Simulation summary

formula; symmetry; system; theory; remark; result; experimental value
HfSnO₄; I4̄m2, #119; -; mBEEF; -; enthalpy of formation -2.82 eV per atom; -
CaHgF₄; P4/mmm, #123; (1+1) SL; LDA; -; atomic volume 13.1 Å3/atom; -
Li₂Ba₂ZrSe₄S; Cm, #8; -; optB88-vdW; doubtful: it includes the strain energy of another functional's geometry; formation energy referenced to the C2/m phases of Li₂Ba₂ZrS₅ and Li₂Ba₂ZrSe₅ 8.459 meV/atom; -
L12 Pt3Sn; Pm-3m; -; WC; -; "density of states within about 0.2 eV of the Fermi energy 0.310 states/eV per atom; mean carrier speed at the Fermi energy 3.021 10⁵ m/s"; -
rock-salt calcium telluride; Fm3̄m, #225; -; vdW-DF3-opt2; -; atomic volume 31.6 Å3/atom; volume = 31.93 Å³/atom (diffraction)
Mo₆BGe₂; P3̄1m, #162; -; MS-PBEl; -; density of states within about 0.4 eV of the Fermi energy 0.763 states/eV per atom; -
Rb₂NaGaI₄; P2/m, #10; pressure: 1 GPa; r2SCAN+SOC; -; atomic volume 39.9 Å3/atom; -
BaGa₂SiN₄; I4̄2m, #121; -; r²SCAN; -; "ρ_calc 5.783 g/cm3; avg. NN distance r_NN 1.930 angstrom; unit-cell parameter a 5.149 angstrom; c-axis lattice parameter 7.818 angstrom; average nearest-neighbor distance at the 4-coordinate Ba site 2.537 angstrom"; -
Nb₂Cr₃Mo; R3̄m, #166; -; PET-OMat-S (machine-learned potential); without LO-TO splitting; top zone-centre optical mode 377 1/cm; -
Al₃NAs₂; P3m1, #156; -; GGA-PBEsol; -; lowest zone-center optical phonon frequency (negative if imaginary) 59.64 1/cm; -
Hf₂N₂S; I4/mmm, #139; -; r²SCAN; -; direction-averaged hole mass m_h (harmonic mean) 0.718 mₑ; -
PtRh₂; Cmcm, #63; -; PET-OMAD-S (machine-learned potential); -; enthalpy of formation 0.03 eV per atom; -